Calculated properties

KMn₃O₆ [P2₁/m, #11]; DFT (r2SCAN) (remark: the magnetic order is undecided); magnetic moment per atom: 0.40 μ_B/atom
V2RuOs [Fm-3m]; DFT (r2SCAN); magnetic moment per atom: 0.39 μ_B/atom
LiBaNbO₄ [I-4, #82]; DFT-PBE; magnetic moment per atom: 0.00 μ_B/atom
TlBaPO4 [Pnma]; HSEsol; magnetic moment per atom: 0.00 μ_B/atom
AgCuO₂ [R3, #146]; DFT (r2SCAN); magnetic moment per atom: 0.00 μ_B/atom
Gd₅O₄(SeO₃)₂Br₃ [C2/m, #12]; DFT (r2SCAN) (remark: the magnetic order is undecided); magnetic moment per atom: 0.00 μ_B/atom
CePtSi [I4₁md, #109]; DFT (r2SCAN) (remark: the magnetic order is undecided); magnetic moment per atom: 0.00 μ_B/atom
Li3RhGe [R3m]; DFT-PBEsol; magnetic moment per atom: 0.00 μ_B/atom
Rb2Te3 [Pnma]; r²SCAN+rVV10; magnetic moment per atom: 0.00 μ_B/atom
MnThF₆ [Pmn2₁, #31]; r²SCAN+U; magnetic moment per atom: 0.00 μ_B/atom
KAlSCl2 [Ima2]; DFT (r2SCAN); magnetic moment per atom: 0.00 μ_B/atom
RbAg₄As₂ [P6₃/mmc, #194]; r²SCAN+rVV10; magnetic moment per atom: 0.00 μ_B/atom
wurtzite BP [P63mc]; hybrid DFT (HSE06); magnetic moment per atom: 0.00 μ_B/atom
PbCl2-type tin dichloride; optB86b-vdW; magnetic moment per atom: 0.00 μ_B/atom
KCl3 [Pnma]; r²SCAN+rVV10; magnetic moment per atom: 0.00 μ_B/atom
Li₃Hg [Fm-3m, #225]; DFT (r2SCAN); magnetic moment per atom: 0.00 μ_B/atom
Ca2HgF6 [R-3m]; r²SCAN+rVV10; magnetic moment per atom: 0.00 μ_B/atom
Rb₂KYBr₆ [P4₂/m, #84]; r²SCAN+rVV10; magnetic moment per atom: 0.00 μ_B/atom
NdAgTe₂ [P-3m1, #164]; DFT (r2SCAN) (remark: 4f moments left out); magnetic moment per atom: 0.00 μ_B/atom
LuCdF₅ [P6₃/mmc, #194]; DFT-PBE; magnetic moment per atom: 0.00 μ_B/atom
CoF2·2H2O [C2/m]; r²SCAN+rVV10; magnetic moment per atom: 0.00 μ_B/atom
barium iron molybdenum oxide (Ba₂FeMoO₆) [I4/mmm, #139]; r²SCAN+U; magnetic moment per atom: 0.00 μ_B/atom; vs observed: Ba2FeMoO6 (Fm-3m): net moment = 0.39 μB/atom (give or take 0.1, with Fe on 1.5% of the Mo sites, at 5 K, by SQUID magnetometry, on a polycrystal)
Y₂MgNi₂ [P4/mbm, #127]; DFT (r2SCAN); magnetic moment per atom: 0.00 μ_B/atom
V5S8 [C2/m]; DFT (r2SCAN); magnetic moment per atom: 0.00 μ_B/atom
NaLaHg2F8 [I422]; DFT (r2SCAN); magnetic moment per atom: 0.00 μ_B/atom
Bi₂Te₂Se [P-3m1, #164]; r²SCAN+D4; magnetic moment per atom: 0.00 μ_B/atom
K₂LiFeO₄ [C2, #5]; DFT (r2SCAN); magnetic moment per atom: 0.00 μ_B/atom
delta-Ni₅Ga₃; DFT (r2SCAN); magnetic moment per atom: 0.00 μ_B/atom
Au₂AgIn [Pmmn, #59]; DFT (r2SCAN); magnetic moment per atom: 0.00 μ_B/atom
CNSeI [Pnma]; DFT (r2SCAN); magnetic moment per atom: 0.00 μ_B/atom
Zr₆Ta₃Mo₂C₉ [C2/m, #12]; DFT (r2SCAN); magnetic moment per atom: 0.00 μ_B/atom
Hg₄CdO₅ [Ama2, #40]; r²SCAN+rVV10; magnetic moment per atom: 0.00 μ_B/atom